When IrNi3Ge2Si2 [Pm] is calculated with PBE, the atomic volume is 13.7 Å³/atom.

We ran MACE-MPA-0 (machine-learned potential) on Ca2FeNbO6 [P4/mmm] and found that its atomic volume is 12.7 Å³/atom.

We ran GFN1-xTB (tight binding) on Nb and found that its atomic volume is 19.1 Å³/atom. In the lab, it shows a volume of 17.98 Å³/atom (diffraction).

When AuNi3In2 [P-6m2] is calculated with PBE, the atomic volume is 17.2 Å³/atom.

We ran PBE on CoPt₂PdSi₄ [Pm] (+2% isotropic strain within the (100) plane) and found that its atomic volume is 14.7 Å³/atom.

We ran SevenNet-0 (machine-learned potential) on PdNiGe₂ [Pmn2₁] and found that its atomic volume is 15.1 Å³/atom.

We ran PET-OMAD-S+D3(BJ) (machine-learned potential) on Sb₂Se₂Te [R3̄m] and found that its atomic volume is 26.3 Å³/atom. Measurements on Sb2Se2Te (R3m) find a volume of 28.79 Å³/atom (diffraction).

We ran PBEsol+U on SnO₂ [Fd3̄m] and found that its atomic volume is 28.8 Å³/atom. In experiments on SnO2 (P42/mnm), the volume is 11.91 Å³/atom (diffraction).

We ran r²SCAN+rVV10 on B2 PtAl [Pm-3m] and found that its atomic volume is 14.3 Å³/atom.

When cinnabar (HgS) [P3₂21] (-1.5% isotropic strain within the (101̄0) plane) is calculated with PBEsol+D3(BJ), the atomic volume is 19.7 Å³/atom. As measured, unstrained HgS (P3221) has a volume of 23.55 Å³/atom (diffraction).

When Sr₂HfSnS₆ [P3̄m1] (under 4.5 GPa) is calculated with PET-OMat-S (machine-learned potential), the atomic volume is 22.8 Å³/atom.

When ordered WS₁.₇₅Te₀.₂₅ [Cm] is calculated with PET-MAD-S 1.6+D3(BJ) (machine-learned potential), the atomic volume is 19.1 Å³/atom.

We ran PET-OMat-S (machine-learned potential) on Al2InN3 [Immm] and found that its atomic volume is 10.0 Å³/atom.

We ran PBE+D3(BJ) on MoReS4 [P-3m1] and found that its atomic volume is 17.0 Å³/atom.

We ran PBEsol on L10 NiFe [P4/mmm] (under 5 GPa) and found that its atomic volume is 10.5 Å³/atom. As measured, NiFe (P4/mmm) at ambient pressure has a volume of 11.49 Å³/atom (diffraction).

We ran PBE on Mn₃Ge [Pm3̄m] and found that its atomic volume is 12.1 Å³/atom.